Calculated properties

With HSE06, we obtain for Re_Ta in Ta₂GaC MAX phase (1 of 16 replaced) a density of states within about 0.4 eV of the Fermi level of 0.296 states/eV per atom.
With MS-PBEl, we obtain for WMo₂Cr [P4/mmm] (remark: doubtful) a density of states within about 0.2 eV of the Fermi level of 0.511 states/eV per atom and a mean Fermi velocity of 4.372 10⁵ m/s.
With LDA, we obtain for delta-Al₃Ni₂ [P3̄m1] a density of states within about 0.4 eV of the Fermi level of 0.293 states/eV per atom.
With optB88-vdW, we obtain for the (100) face of ZrPd₂Al₅ [I4/mmm] (thickness t = 10.2 Å) a density of states within about 0.2 eV of the Fermi level of 0.383 states/eV per atom.
Calculations on V_Co× (next to 11 Co and 1 Rh) in RhCo₈ [I4/mmm] (rhodium-rich, 27 atoms/cell) with GAM (remark: doubtful: it includes the strain energy of another functional's geometry) yield a formation energy of 2.40 eV.
With r²SCAN, we obtain for the (010) face of TaO₂ [P2₁/c] (thickness t = 7.2 Å) an electron affinity of 3.81 eV.
With WC, we obtain for the (111) face of Li₂PtH₆ [Fm3̄m] (thickness t = 7.6 Å) (remark: doubtful: it includes the strain energy of another functional's geometry) a surface energy of 0.22 J/m2.
Calculations on FeCoNi4 [Pmm2] with r²SCAN yield a formation energy of -0.05 eV/atom.
With r2SCAN+SOC, we obtain for a neutral Ge vacancy (site 1 of 2) in Y8Ge5Sn [I-4] (28-atom cell, from the pure elements) (remark: doubtful: it includes the strain energy of another functional's geometry) a formation energy of 3.45 eV.
Calculations on Au₃ZnSn₃ [R3̄] with PET-OMAD-S (machine-learned potential) yield a shear modulus (Hill average) of 10.06 GPa, a Young's modulus (Hill average) of 28.47 GPa, an elastic constant C11 of 77.88 GPa, an elastic constant C12 of 65.80 GPa, an elastic constant C13 of 39.00 GPa and an elastic constant C33 of 71.12 GPa.
Calculations on Nᵢ× in Ba₂MgSbO₆ [Fm3̄m] (30-atom supercell) with r²SCAN yield a largest shift of a host atom of 0.505 Å.
With r²SCAN, we obtain for Hᵢ× in Hf₃ZrN₂ [C2/m] (36-atom supercell) a density of states within about 0.4 eV of the Fermi level of 0.575 states/eV per atom.
Calculations on NbVB₂ [Pm] with PBEsol yield a density of states within about 0.4 eV of the Fermi level of 0.303 states/eV per atom and an energy of mixing from NbB and VB in the Cmcm structure of 44.90 meV/atom.
With HSE06, we obtain for Ni_Sn× (site 3 of 3) in Sr₂PdNi₃Sn₄ [P4̄m2] (30-atom supercell) a density of states within about 0.4 eV of the Fermi level of 0.438 states/eV per atom.
With r²SCAN, we obtain for Hf₅CN₄ [C2/m] a density of states within about 0.2 eV of the Fermi level of 0.261 states/eV per atom.
Calculations on Pd_Zn× in Ca₂Pd₃Zn [R3̄m] (24-site supercell, all Δμ = 0 relative to the elemental phases) with LAK (remark: doubtful: it includes the strain energy of another functional's geometry) yield a formation energy of 0.09 eV.
With PBEsol+D3, we obtain for the (110) surface of CsAgS3 [C2/c] (10.3 Å film) (remark: doubtful: a label or description may not fit the structure that was computed) an ionization energy of 4.81 eV.
With HSEsol, we obtain for Srᵢ× in Sr₂Cu₆As₅ [I4/mmm] (26-atom supercell) a density of states within about 0.4 eV of the Fermi level of 0.117 states/eV per atom.
Calculations on La₂Zn₄Ge₂CN [C2/m] with optPBE-vdW yield a density of states within about 0.4 eV of the Fermi level of 0.271 states/eV per atom and an energy of mixing from LaZn2GeN and LaZn2GeC in the Cmcm structure of -9.029 meV/atom.
Calculations on V_Ra× in RaSr₂F₆ [I4/mmm] (36-atom supercell) with PBEsol yield a net spin moment of the cell of 2 μB and a largest spin moment on one atom of 0.160 μB.
Calculations on MgCu2SiS2Se2 [Fmm2] with PBEsol yield a shear modulus (Hill average) of 26.73 GPa, a Young's modulus (Hill average) of 71.73 GPa, a Poisson's ratio (Hill average) of 0.342, a longitudinal speed of sound in a polycrystal of 5.139 km/s, a transverse speed of sound in a polycrystal of 2.518 km/s and an elastic Debye temperature of 311.4 K.
With HSE06, we obtain for the (10-10) surface of Sc2TiB6 [P6/mmm] (9.3 Å film) a theoretical band gap of 0.00 eV.
Calculations on HfS₃ [P2₁/m] with HSE06+D3 yield a lattice constant a of 5.079 Å, a lattice constant b of 3.577 Å, a lattice constant c of 9.125 Å and a β of the conventional cell of 96.75 °. In experiments on it, a = 5.114, b = 3.608, c = 8.974 Å (monoclinic ZrSe3-type, powder XRD, on the paper's own axes).
With PBEsol, we obtain for Bi_Pd× in PtPd₃Bi₈ [R3̄] (24-site supercell, all Δμ = 0 relative to the elemental phases) a formation energy of 1.66 eV.